Within r2SCANh, cesium chloride (CsCl₂) (I4/mmm, no. 139) (uniaxial strain ∥ [100]: -1%) is found to have a computed band gap of 3.3 eV.
Within HISS, AlIn₄P₄Sb (P1, no. 1) is found to have a computed band gap of 2.0 eV.
Sr₂Hg₄AlInSi₂ (C2, no. 5) was studied in hybrid DFT (HSE06), where its computed band gap equals 0.0 eV.
NaBa₄B₃N₆ (Im-3m, no. 229) was studied in LAK, where its computed band gap equals 2.7 eV.
Within DD-PBE0, CsSbO₂ (C2/c, no. 15) (lattice fixed to that of RbSbO₂) is found to have a computed band gap of 4.1 eV.
strontium indium oxide (Sr₂In₂O₅) (P4/mmm, no. 123) was studied in AM05, where its computed band gap equals 0.3 eV.
Within HSEsol, cesium sodium zinc fluoride (Cs₂NaZnF₆) (Fm-3m, no. 225) (P = 4 GPa) is found to have a computed band gap of 0.0 eV.
Li₆ZrSn intermetallic (Amm2, no. 38) (lattice fixed to that of Mg₆ZrSn) was studied in hybrid DFT (HSE06), where its computed band gap equals 0.0 eV.
Within DFT (PBEsol), Sr₂Zn₃ intermetallic (P-3m1, no. 164) is found to have a computed band gap of 0.0 eV.
Within hybrid DFT (HSE06), AgTl2AlF6 (Fm-3m) is found to have a computed band gap of 5.0 eV.
Mg₃BN₃ (P6₃/m, no. 176) (P = 9 GPa) was studied in hybrid DFT (HSE06), where its computed band gap equals 3.5 eV.
Within OFR2, CaC2-type BaO₂ (+1.5% shear, axes [001] and [110]) is found to have a computed band gap of 2.3 eV.
rubidium gold selenide (RbAuSe) (Cmcm, no. 63) (lattice fixed to that of CsAuSe) was studied in DFT-LDA, where its computed band gap equals 1.6 eV.
MgCdSTe (R3m, no. 160) (under biaxial strain of +2% in the (0001) plane) was studied in hybrid DFT (HSE06), where its computed band gap equals 1.7 eV.
hafnium molybdenum oxide (HfMo₂O) (Cmmm, no. 65) was studied in hybrid DFT (HSE06), where its computed band gap equals 0.0 eV.
Within DFT-LDA, YSi₂TaO₈ (I-4m2, no. 119) is found to have a computed band gap of 3.4 eV.
Within DD-r2SCANH+SOC, TeOH₂ (Pca2₁, no. 29) is found to have a computed band gap of 2.3 eV.
Zn2CdHgS3Se (Amm2) (+1.5% biaxial strain in the (100) plane) was studied in r2SCAN-L, where its computed band gap equals 0.6 eV.
Within DD-r2SCANH, Y₂Si₂O₇ (C2/m, no. 12) (lattice fixed to that of Sc₂Si₂O₇) is found to have a computed band gap of 8.7 eV.
RbK₃N₄F₂ (Cm, no. 8) was studied in hybrid DFT (HSE06), where its computed band gap equals 0.0 eV.
Ba₂B₂S₅ (P1, no. 1) was studied in DFT-LDA, where its computed band gap equals 2.5 eV.
Within hybrid DFT (HSE06), ZnAl₂SeS₃ (Cm, no. 8) is found to have a computed band gap of 3.6 eV.
Within hybrid DFT (HSE06), cadmium zinc telluride (CdZn₃Te₄) (R3m, no. 160) is found to have a computed band gap of 1.9 eV.
Measurements on MgMoO4 (C2/m) find an optical gap of 4.97 eV (the energy at which the edge's Urbach tails converge, from 100 to 500 K, by optical absorption, on a single crystal). Within SCAN, MgMoO4 (Cmcm) is found to have a computed band gap of 4.3 eV.
Within M06-SX, Sr2RuGa (R3m) (-1.5% biaxial strain in the (0001) plane) is found to have a computed band gap of 0.0 eV.
rhombohedral KNbO3 (R3m) was studied in hybrid DFT (HSE06), where its computed band gap equals 3.5 eV.
As measured, WTe2 (Pmn21) has a band gap of 0.07 eV (nanostructure, 1 layer, micro-focus laser ARPES at 30-40 K). Within GW (G0W0 from HSE06), 2H-WTe₂ (under biaxial strain of +1.6% in the (0001) plane) is found to have a computed band gap of 1.1 eV.
Within r2SCAN-L, CoAsTe (Pmn2₁, no. 31) (lattice fixed to that of IrAsTe) is found to have a computed band gap of 0.0 eV.
Pb₄Se₃Te (R-3m, no. 166) was studied in hybrid DFT (HSE06), where its computed band gap equals 0.9 eV.
Within hybrid DFT (HSE06), lanthanum zinc silicide (La₂ZnSi) (Fm-3m, no. 225) is found to have a computed band gap of 0.0 eV.
indium gallium phosphide (InGa₆P₇) (Imm2, no. 44) (under biaxial strain of +1.6% in the (001) plane) was studied in hybrid DFT (HSE06), where its computed band gap equals 2.0 eV.
Measurements on unstrained LaNbO4 (monoclinic fergusonite, C2/c) find a band gap of 4.35 eV (powder, UV-vis diffuse reflectance). monoclinic LaNbO₄ (under biaxial strain of -1.2% in the (001) plane) was studied in DD-PBE0, where its computed band gap equals 5.8 eV.